compound & space group & system & functional & remark & result & expt. \\
\hline
Cu$_2$CrSe$_4$ & Ama2 & - & LDA & - & calculated electronic band gap 0.00 eV & - \\
Zn4Si3GeO12 & P-1 & at 2.5 GPa & DSH & - & calculated E$_g$^dir 6.614 eV & - \\
Ir$_5$Pt$_3$ & I-4m2 & - & MACE-MPA-0 (machine-learned potential) & - & Hill-averaged shear modulus G$_H$ 147.4 GPa; E$_{VRH}$ 387.6 GPa; elastic stiffness constant C$_{11}$ 509.3 GPa; elastic stiffness constant C$_{12}$ 268.5 GPa; elastic stiffness constant C$_{13}$ 267.0 GPa; elastic stiffness constant C$_{33}$ 508.0 GPa & - \\
FrRb2Ag3Sb2 & R-3m & - & PBEsol & - & elastic stiffness constant C$_{13}$ 14.09 GPa; elastic stiffness constant C$_{33}$ 33.82 GPa; elastic stiffness constant C$_{44}$ 12.91 GPa; Poisson's ratio (Hill) 0.282; isotropic aggregate V$_P$ 2.375 km s⁻¹; transverse wave speed c$_T$ in a polycrystalline solid 1.309 km s⁻¹ & - \\
Zn2PtO4 & Cmmm & - & MACE-MPA-0 (machine-learned potential) & without LO-TO splitting & maximum zone-center phonon frequency (no LO-TO splitting) 554 cm-1 & - \\
Ta$_4$RhFe$_3$ & P4/mmm & - & HSE06 & - & electronic density of states near the Fermi level (within about 0.2 eV) 0.642 states/eV per atom; spin polarization near E$_F$ 37.46 %; largest atomic spin magnetic moment 2.583 μB & - \\
C$_6$H$_{11}$NSe$_5$ & P1 & - & LDA & - & calculated E$_g$^dir 1.349 eV & - \\
TaP$_2$ & P6/mmm & - & PBEsol & - & cell volume per atom 14.3 Å3/atom & - \\
AgPtCuAl$_5$ & P4mm & +1.5% uniaxial deformation along [001] & r2SCAN & - & a-axis length 2.815 Å; lattice parameter c 15.22 Å; ρ$_{calc}$ 6.904 g/cc; mean distance to the closest neighbouring atom 2.678 Å; min. Pt–1NN distance 2.655 Å; maximum first-shell Pt–neighbour separation r$_{max}$ 2.815 Å & - \\
Ba$_2$TlNbO$_6$ & R-3 & +0.8% uniaxial deformation along [0001] & HSE06 & - & strain averaged over the two transverse directions -0.225 % & - \\
TaMnNiRh & I-4m2 & -0.75% uniaxial deformation along [001] & PBEsol & - & net magnetic moment μ 0.00 μ_B/atom & - \\
C$_{22}$H$_{14}$N$_2$ & P2$_1$/c & 1 GPa & rVV10 & - & cell volume per atom 8.7 Å3/atom & C22H14N2 (P21/c) at ambient pressure: volume = 9.59 Å³/atom (293 K, diffraction) \\
K$_5$PdAgO$_2$ & P4/mmm & +2% uniaxial deformation along [001] & MACE-MPA-0 (machine-learned potential) & - & cell volume per atom 30.8 Å3/atom & - \\
TlBiS$_2$ & R3m & - & WC & - & calculated E$_g$^dir 0.370 eV & TlBiS2 (R-3m): band gap = 0.4 eV \\
La$_3$TaS$_7$ & Cmcm & (001) biaxial strain, ε = +2% & HSE06 & - & maximum first-shell S–neighbour separation r$_{max}$ 2.906 Å; lattice strain perpendicular to the (001) planes -1.087 % & - \\
CsRbMgPb & Ama2 & - & HSE12s & - & calculated E$_g$^dir 0.333 eV & - \\
InAlPAs & P3m1 & +1.5% uniaxial deformation along [1-100] & HSE06 & - & strain averaged over the two transverse directions -0.371 % & - \\
BaPd$_2$Ga & R-3m & (0001) biaxial strain, ε = -0.5% & PBEsol & - & electronic density of states near the Fermi level (within about 0.2 eV) 0.469 states/eV per atom; mean Fermi velocity ⟨v$_F$⟩ 5.073 10⁵ m/s; strain energy per atom 0.600 meV per atom; mean in-plane stress (negative in compression) -0.679 GPa & - \\
Sc$_3$CoGaAl$_2$SnGe & Ima2 & - & PBEsol & - & formation energy from the elements -0.68 eV atom⁻¹ & - \\
CoPdNi4 & C2/m & +3% uniaxial strain along [100], other dimensions held & PET-OMat-S (machine-learned potential) & - & strain energy per atom 8.119 meV per atom; axial stress under uniaxial loading (tensile positive) 7.240 GPa & - \\
TiMoN$_2$ & Pmm2 & - & PET-MAD-S 1.6 (machine-learned potential) & without LO-TO splitting & maximum zone-center phonon frequency (no LO-TO splitting) 590 cm-1 & - \\
CaMnF6 & P312 & - & PBEsol+U & - & transverse wave speed c$_T$ in a polycrystalline solid 2.342 km s⁻¹; θ$_D$ from the mean sound velocity 333.6 K & - \\
stannite-type SnHgCu$_{2}$Te$_{4}$ & - & - & r2SCAN & - & a-axis length 6.260 Å; lattice parameter c 12.37 Å; ρ$_{calc}$ 6.558 g/cc; mean distance to the closest neighbouring atom 2.644 Å; min. Cu–1NN distance 2.582 Å; maximum first-shell Cu–neighbour separation r$_{max}$ 2.582 Å & a = 6.191, c = 12.263 Å (stannite, 300 K), density = 6.66 g/cm³ (tetragonal, directly measured density) \\
Ba$_5$Ga & P4/mmm & - & PBEsol & - & elastic stiffness constant C$_{33}$ 14.80 GPa; elastic stiffness constant C$_{44}$ 8.95 GPa; Poisson's ratio (Hill) 0.228; isotropic aggregate V$_P$ 2.201 km s⁻¹; transverse wave speed c$_T$ in a polycrystalline solid 1.307 km s⁻¹; θ$_D$ from the mean sound velocity 118.1 K & - \\
Mn$_3$ZnSeTe$_3$ & P3m1 & in the Cd$_3$ZnSeTe$_3$ lattice & HSE06 & - & net magnetic moment μ 1.88 μ_B/atom & - \\
Ba$_2$IrAl & R3m & - & MACE-MPA-0 (machine-learned potential) & - & lowest zone-center optical phonon frequency (negative if imaginary) 50.29 cm-1 & - \\
Sn$_2$Pb$_2$HgTe$_5$ & Cm & - & r2SCAN & - & cell volume per atom 33.1 Å3/atom & - \\
Mg3Zn2Se2Te3 & Imm2 & - & optPBE-vdW & - & formation energy from the elements -0.84 eV atom⁻¹ & - \\
Rb$_2$FeO$_4$ & Cmcm & FM ordering & AM05 & - & largest atomic spin magnetic moment 1.297 μB & - \\
B2 InLa & - & in the MgLa lattice & PBEsol & - & elastic stiffness constant C$_{44}$ 39.51 GPa; Poisson's ratio (Hill) 0.325; isotropic aggregate V$_P$ 3.363 km s⁻¹; transverse wave speed c$_T$ in a polycrystalline solid 1.713 km s⁻¹; θ$_D$ from the mean sound velocity 184.2 K & - \\
K$_2$SrSb$_2$O$_7$ & I4/mmm & - & PBEsol & - & ρ$_{calc}$ 5.050 g/cc; mean distance to the closest neighbouring atom 2.138 Å; a-axis length 3.994 Å; lattice parameter c 21.49 Å; ⟨d⟩ from the Sb site to its 6 NNs 2.001 Å & - \\
TiCrMn$_2$Rh$_{12}$ & I4/mmm & - & PET-OMat-S (machine-learned potential) & - & cell volume per atom 13.6 Å3/atom & - \\